crystal & symmetry & case & functional & result & measured \\
\hline
Cu4Ga3AlO8 & P2/m & Cd substituting for Ga (site 2 of 3), 1 in 6 & DFT (r2SCAN) & a 5.212 Å; lattice parameter b 2.989 Å; lattice constant c 11.36 Å; avg. dopant–NN distance (6 neighbors) 2.178 Å; change in cell volume per atom 3.890 % & - \\
HP-clinoenstatite MgSiO₃ & - & B at the Si position, 1 in 8 & hybrid DFT (HSE06) & a 9.302 Å; lattice parameter b 8.858 Å; lattice constant c 4.948 Å; avg. dopant–NN distance (4 neighbors) 1.495 Å; change in cell volume per atom -2.185 % & - \\
YCo2In & Pmma & Al substituting for In, 1 in 8 & DFT (r2SCAN) & a 4.960 Å; lattice parameter b 4.019 Å; lattice constant c 7.211 Å; avg. dopant–NN distance (4 neighbors) 2.608 Å; change in cell volume per atom -1.000 % & - \\
Ta3Zn2N & P4132 & - & DFT (r2SCAN) & a 6.951 Å & - \\
double perovskite LiLa₂SbO₆ & - & - & hybrid DFT (HSE06) & a 5.607 Å; lattice parameter b 5.773 Å; lattice constant c 9.714 Å; D_calc 6.472 g/cc; mean distance to the closest neighbouring atom 2.081 Å; β (conventional cell) 124.9 ° & a = 5.623, b = 5.72 Å (neutron powder diffraction, on the paper's own axes) \\
CaNb₂O₆ & C2/m, monoclinic & - & hybrid DFT (HSE06) & a 9.978 Å; lattice parameter b 3.811 Å; lattice constant c 7.245 Å; D_calc 4.312 g/cc; mean distance to the closest neighbouring atom 1.906 Å; β (conventional cell) 115.9 ° & CaNb2O6 (orthorhombic, Pbcn): density 4.78 g/cm³ (single crystal, X-ray density, X-ray diffraction) \\
Mo₄Cr₃ & Cmmm, orthorhombic & Pb at the Mo position (14-fold site), 1 in 16 & DFT (r2SCAN) & a 4.813 Å; lattice parameter b 8.291 Å; lattice constant c 4.983 Å; avg. dopant–NN distance (14 neighbors) 2.856 Å; change in cell volume per atom 1.553 % & - \\
Zr₆AuGa & Pm3̄, cubic & - & DFT (r2SCAN) & a 5.495 Å & - \\
ZnVAlO₄ & Imma, orthorhombic & - & DFT (r2SCAN) & a 5.721 Å; lattice parameter b 5.822 Å; lattice constant c 8.432 Å & - \\
La₃Y₂ScTe₆ & C2/m, monoclinic & - & DFT (r2SCAN) & a 19.47 Å; lattice parameter b 4.411 Å; lattice constant c 8.958 Å & - \\
CaAuAs & P6₃mc, hexagonal & - & DFT (PBEsol) & a 4.401 Å; lattice constant c 7.801 Å; D_calc 7.918 g/cc; mean distance to the closest neighbouring atom 2.742 Å; minimum interatomic distance 2.553 Å & - \\
Ba₃SrPt₂O₉ & P3̄m1, trigonal & - & DFT (r2SCAN) & a 5.908 Å; lattice constant c 7.410 Å & - \\
Hf3AlCN & P-3m1 & - & DFT (r2SCAN) & a 3.235 Å; lattice constant c 19.53 Å & - \\
LaZrTe₃ & C2/m, monoclinic & - & DFT (r2SCAN) & a 15.80 Å; lattice parameter b 4.191 Å; lattice constant c 11.69 Å & - \\
WRuNi2 & P4/mmm & Pt substituting for Ru, 1 in 8 & DFT (r2SCAN) & a 3.648 Å; lattice constant c 3.772 Å; avg. dopant–NN distance (12 neighbors) 2.632 Å; change in cell volume per atom 0.519 % & - \\
BaPdSi & P2₁3, cubic & Ge at the Si position, 1 in 8 & DFT (r2SCAN) & a 6.715 Å; avg. dopant–NN distance (3 neighbors) 2.486 Å; change in cell volume per atom 0.549 % & - \\
Cu₂GaAlS₄ & I4̄2m, tetragonal & - & DFT (r2SCAN) & a 5.251 Å; lattice constant c 10.70 Å & - \\
Al₄TeSe₂S & P3m1, trigonal & Bi at the S position, 1 in 4 & rev-vdW-DF2 & a 3.859 Å; lattice constant c 16.38 Å; avg. dopant–NN distance (3 neighbors) 2.686 Å; change in cell volume per atom 2.425 % & - \\
Cd₃Hg₂SeTe₄ & R3m, rhombohedral & As at the Te position (next to 1 Cd and 3 Hg), 1 in 16 & DFT (r2SCAN) & a 4.556 Å; lattice constant c 56.02 Å; avg. dopant–NN distance (4 neighbors) 2.582 Å; change in cell volume per atom -1.339 % & - \\
Ga₅AlN₂As₄ & Cm, monoclinic & Ge at the As position (site 4 of 4), 1 in 12 & DFT (r2SCAN) & a 16.11 Å; lattice parameter b 3.693 Å; lattice constant c 7.595 Å; avg. dopant–NN distance (4 neighbors) 2.396 Å; change in cell volume per atom -0.073 % & - \\
CoNi2Pt2 & C2 & - & DFT (r2SCAN) & a 4.508 Å; lattice parameter b 13.15 Å; lattice constant c 2.665 Å; D_calc 14.77 g/cc; mean distance to the closest neighbouring atom 2.558 Å; mean interatomic distance between platinum and its 12 nearest neighbouring atoms 2.630 Å & - \\
BaSrNCl & R3m, rhombohedral & - & DFT (r2SCAN) & a 3.979 Å; lattice constant c 22.12 Å & - \\
CsRbTeF₆ & P3, trigonal & - & hybrid DFT (HSE06) & a 6.744 Å; lattice constant c 4.510 Å & - \\
juangodoyite Na₂CuC₂O₆ & - & - & DFT (PBEsol) & a 5.679 Å; lattice parameter b 8.072 Å; lattice constant c 6.169 Å & a = 5.645, c = 6.171 Å (powder, X-ray diffraction, on the paper's own axes) \\